First-principles data

| formula | space group | system | measured | functional | calculated bandgap [eV] |
|---|---|---|---|---|---|
| CeOS | No. 156 | - | - | DFT (PBE) | 0.4 |
| rhombohedral Bi2Se3 | R-3m | sheet, 2 layers | Bi2Se3 (tetradymite-type, 6 quintuple layers, R-3m): optical gap = 0.5 eV (few layers, film, 6 layers, optical absorption) | HSE06 hybrid DFT | 0.9 |
| Zr₄Se₅S₃ | No. 1 | - | - | DFT (PBE) | 0.4 |
| Mg2CdZnTeSO2 | Pm | - | - | WC | 0.0 |
| Ga₃P₃H₂ | No. 160 | nanosheet, number of layers: 2 | - | HSE06 hybrid DFT | 1.3 |
| Rb₂ClBr (110) surface | No. 123 | 8.7 Å slab | - | PBE0@PBE | 5.7 |
| Zr₃Cl₂F₄ | - | nanosheet | - | HSE06@PBE | 1.9 |
| Sc₂AlN₃ (scandium aluminum nitride) | No. 164 | - | - | r2SCAN meta-GGA | 0.8 |